| Compound | Space group | Case | Functional | Result | expt. |
|---|---|---|---|---|---|
| Al$_{6}$MnLa | P4/mmm, tetragonal | opposite spins on successive (001) layers | DFT (r2SCAN) | length of lattice vector a 4.250 Å; unit cell dimension c 8.672 Å; mass density 3.771 g/cm³; mean nearest-neighbour (NN) spacing 2.651 Å | - |
| ordered HgSe$_{0.5}$Te$_{0.5}$ | P$\bar{4}$m2, tetragonal | P$\bar{4}$m2 ordering, 67% unlike pairs | DFT (r2SCAN) | length of lattice vector a 4.526 Å; unit cell dimension c 12.72 Å; mass density 7.744 g/cm³; mean nearest-neighbour (NN) spacing 2.740 Å | - |
| calcium dicarbide | I4/mmm, tetragonal | under 4 GPa pressure | DFT (PBEsol) | length of lattice vector a 3.734 Å; unit cell dimension c 6.273 Å; mass density 2.434 g/cm³; mean nearest-neighbour (NN) spacing 1.675 Å; shortest C–X distance (X in the first shell) 1.259 Å; longest C bond length in the first coordination shell 1.259 Å | CaC2 (I4/mmm) at ambient pressure: a = 3.89, c = 6.38 Å; CaC2 (tetragonal, I4/mmm) at ambient pressure: density 2.22 g/cm³ (298 K) |
| SnSrSe$_{2}$ | Cm, monoclinic | - | DFT (r2SCAN) | length of lattice vector a 6.234 Å; lattice parameter b 6.172 Å; unit cell dimension c 6.233 Å; mass density 5.044 g/cm³; mean nearest-neighbour (NN) spacing 2.868 Å; angle between the a and c axes of the conventional cell 90.19 deg | - |
| NiCs$_{2}$BrCl$_{5}$ | I4mm, tetragonal | -1.2% equibiaxial strain in (001) | hybrid DFT (HSE06) | length of lattice vector a 7.376 Å; unit cell dimension c 10.39 Å; mass density 3.418 g/cm³; mean nearest-neighbour (NN) spacing 2.566 Å; shortest Br–X distance (X in the first shell) 2.376 Å; longest Br bond length in the first coordination shell 2.376 Å | - |
| MnNiSeS | Pmm2 | +2% uniaxial strain along [010] | r²SCAN+rVV10 | length of lattice vector a 3.573 Å; lattice parameter b 3.695 Å; unit cell dimension c 5.228 Å; mass density 5.404 g/cm³; mean nearest-neighbour (NN) spacing 2.206 Å; shortest Ni–X distance (X in the first shell) 2.187 Å | - |
| Al$_{3}$In$_{4}$Sb$_{7}$ | R3m, rhombohedral | - | hybrid DFT (HSE06) | length of lattice vector a 4.514 Å; unit cell dimension c 77.46 Å; mass density 5.076 g/cm³; mean nearest-neighbour (NN) spacing 2.738 Å; shortest In–X distance (X in the first shell) 2.793 Å; longest In bond length in the first coordination shell 2.835 Å | - |
| AgIn$_{2}$Au$_{6}$ | C2/m, monoclinic | - | DFT (PBEsol) | length of lattice vector a 5.060 Å; lattice parameter b 14.81 Å; unit cell dimension c 4.934 Å; mass density 15.58 g/cm³; mean nearest-neighbour (NN) spacing 2.833 Å; angle between the a and c axes of the conventional cell 118.9 deg | - |
| Ni$_{2}$PtCo$_{3}$ | I4$_{1}$/amd, tetragonal | +1.2% equibiaxial strain in (001) | DFT (PBEsol) | length of lattice vector a 3.628 Å; unit cell dimension c 20.72 Å; mass density 11.91 g/cm³; mean nearest-neighbour (NN) spacing 2.469 Å; shortest Pt–X distance (X in the first shell) 2.538 Å; longest Pt bond length in the first coordination shell 2.565 Å | - |
| ScSbSe$_{3}$ | P2$_{1}$/m, monoclinic | +0.8% equibiaxial strain in (001) | HSE06+D3 | length of lattice vector a 7.044 Å; lattice parameter b 3.911 Å; unit cell dimension c 9.735 Å; mass density 4.998 g/cm³; mean nearest-neighbour (NN) spacing 2.669 Å; shortest Sc–X distance (X in the first shell) 2.696 Å | - |
| CrTi$_{3}$CN | Amm2, orthorhombic | 120° spin spiral | DFT (PBEsol) | length of lattice vector a 2.985 Å; lattice parameter b 6.993 Å; unit cell dimension c 6.670 Å; mass density 5.285 g/cm³; mean nearest-neighbour (NN) spacing 1.995 Å | - |
| Cd$_{3}$SnSTe$_{3}$ | P3m1, trigonal | - | hybrid DFT (HSE06) | length of lattice vector a 4.721 Å; unit cell dimension c 14.11 Å; mass density 5.310 g/cm³; mean nearest-neighbour (NN) spacing 2.770 Å; shortest S–X distance (X in the first shell) 2.560 Å; longest S bond length in the first coordination shell 2.730 Å | - |
| AlHf$_{4}$C$_{2}$Se | P$\bar{6}$m2, hexagonal | +1.5% equibiaxial strain in (0001) | DFT (r2SCAN) | length of lattice vector a 3.395 Å; unit cell dimension c 13.23 Å; mass density 10.62 g/cm³; mean nearest-neighbour (NN) spacing 2.440 Å; shortest Se–X distance (X in the first shell) 2.752 Å; longest Se bond length in the first coordination shell 2.752 Å | - |
| U$_{4}$B$_{3}$C$_{5}$ | Pmm2, orthorhombic | ε_[100] = +2.4%, uniaxial | DFT (r2SCAN) | length of lattice vector a 3.311 Å; lattice parameter b 3.611 Å; unit cell dimension c 11.78 Å; mass density 12.32 g/cm³; mean nearest-neighbour (NN) spacing 1.809 Å; shortest C–X distance (X in the first shell) 1.475 Å | - |
| ordered Ga$_{0.5}$Al$_{0.5}$Se$_{0.875}$S$_{0.125}$ | P3m1, trigonal | +4.5% equibiaxial strain in (0001) | HSE06+D3 | length of lattice vector a 3.893 Å; unit cell dimension c 32.15 Å; mass density 3.823 g/cm³; mean nearest-neighbour (NN) spacing 2.480 Å; shortest Ga–X distance (X in the first shell) 2.424 Å; longest Ga bond length in the first coordination shell 2.504 Å | - |
| SrMoPO2 | P4/mmm | at 8 GPa | DFT (r2SCAN) | length of lattice vector a 3.979 Å; unit cell dimension c 4.711 Å; mass density 5.491 g/cm³; mean nearest-neighbour (NN) spacing 2.227 Å; shortest Sr–X distance (X in the first shell) 2.813 Å; longest Sr bond length in the first coordination shell 3.083 Å | - |
| PdSr$_{2}$RaO$_{5}$ | Immm, orthorhombic | ε_[010] = -1.6%, uniaxial | DFT (r2SCAN) | length of lattice vector a 3.998 Å; lattice parameter b 5.936 Å; unit cell dimension c 11.77 Å; mass density 6.986 g/cm³; mean nearest-neighbour (NN) spacing 2.234 Å; shortest Ra–X distance (X in the first shell) 2.968 Å | - |
| disodium hexafluoroiridate | P$\bar{3}$1m, trigonal | -0.5% equibiaxial strain in (0001) | hybrid DFT (HSE06) | length of lattice vector a 5.452 Å; unit cell dimension c 4.715 Å; mass density 4.819 g/cm³; mean nearest-neighbour (NN) spacing 2.020 Å; shortest F–X distance (X in the first shell) 1.938 Å; longest F bond length in the first coordination shell 1.938 Å | - |
| BiNb$_{5}$ | Cmmm, orthorhombic | - | DFT (r2SCAN) | length of lattice vector a 4.642 Å; lattice parameter b 13.85 Å; unit cell dimension c 3.542 Å; mass density 9.820 g/cm³; mean nearest-neighbour (NN) spacing 2.866 Å | - |
| zinc selenate | I4$_{1}$/a, tetragonal | - | r²SCAN+D3(BJ) | length of lattice vector a 4.489 Å; mass density 5.037 g/cm³; mean nearest-neighbour (NN) spacing 1.718 Å; shortest Zn–X distance (X in the first shell) 2.004 Å; longest Zn bond length in the first coordination shell 2.004 Å | - |
| Co$_{2}$Ti$_{2}$Y | I4/mmm, tetragonal | - | DFT (PBEsol) | length of lattice vector a 4.085 Å; unit cell dimension c 9.751 Å; mass density 6.175 g/cm³; mean nearest-neighbour (NN) spacing 2.494 Å | - |
| ordered Hg$_{0.6}$Zn$_{0.4}$S | R3m, rhombohedral | - | hybrid DFT (HSE06) | length of lattice vector a 4.035 Å; unit cell dimension c 50.05 Å; mass density 6.303 g/cm³; mean nearest-neighbour (NN) spacing 2.445 Å | - |
| RuSrBa$_{2}$O$_{6}$ | I4/m, tetragonal | - | DFT (r2SCAN) | length of lattice vector a 5.980 Å; unit cell dimension c 8.703 Å; mass density 5.969 g/cm³; mean nearest-neighbour (NN) spacing 2.137 Å | - |
| MnNi5Ga4 | P4/mmm | - | DFT (r2SCAN) | length of lattice vector a 2.906 Å; unit cell dimension c 14.24 Å; mass density 8.661 g/cm³; mean nearest-neighbour (NN) spacing 2.491 Å; shortest Ni–X distance (X in the first shell) 2.475 Å; longest Ni bond length in the first coordination shell 2.952 Å | - |